DFT results

ordered Cd$_{0.5}$Zn$_{0.5}$Te in #156, -1.5% biaxial strain in the (0001) plane; PET-OMAD-S (machine-learned potential); volume: 30.4 Å³ per atom
HgZnSTe in R3m, at 8 GPa; revPBE+D3(BJ); volume: 23.7 Å³ per atom
Ga3B3N5As in P3m1, at 1 GPa; rev-vdW-DF2; volume: 10.0 Å³ per atom
hcp Co in #194, at 20 GPa; DFT-PBEsol; volume: 9.7 Å³ per atom; vs observed: Co (P63/mmc) at ambient pressure: volume 11.07 Å³/atom (diffraction)
CoFe$_{6}$Ni$_{5}$ in #123; MACE-MPA-0 (machine-learned potential); volume: 11.4 Å³ per atom
Fe$_{4}$N in #221, +1% uniaxial strain along [001]; DFT-PBE (remark: doubtful); volume: 11.0 Å³ per atom; vs observed: unstrained Fe4N (P-43m): volume 10.89 Å³/atom (diffraction)
Ge$_{3}$N$_{4}$ in #220; DFT-PBEsol; volume: 11.3 Å³ per atom
BrF$_{2}$NY$_{2}$ in #187; PET-OMAD-S (machine-learned potential); volume: 17.3 Å³ per atom
GeN$_{4}$Si$_{2}$ in #6, -3% uniaxial strain along [001]; GFN1-xTB (tight binding); volume: 11.7 Å³ per atom
Ag10Cu2Sn3Sb in Pm, +0.8% uniaxial strain along [010]; MACE-MPA-0 (machine-learned potential); volume: 18.8 Å³ per atom
brookite TiO2 in Pbca, +3% uniaxial strain along [010]; PET-OMAD-S+D3(BJ) (machine-learned potential); volume: 10.5 Å³ per atom; vs observed: unstrained TiO2 (Pbca): volume 10.72 Å³/atom (diffraction)
Co$_{2}$GeZn in #225; DFT-PBE; volume: 11.8 Å³ per atom
LaO$_{3}$Y in #156; DFT-PBE; volume: 15.2 Å³ per atom
NaCl-type BrK; DFT-PBEsol; volume: 35.2 Å³ per atom; vs observed: volume 35.69 Å³/atom (diffraction)
ordered Al$_{0.25}$Ga$_{0.75}$N in #6; GFN1-xTB (tight binding); volume: 12.8 Å³ per atom
bcc Ta; DFT-PBEsol; volume: 17.7 Å³ per atom; vs observed: volume 18.01 Å³/atom (diffraction)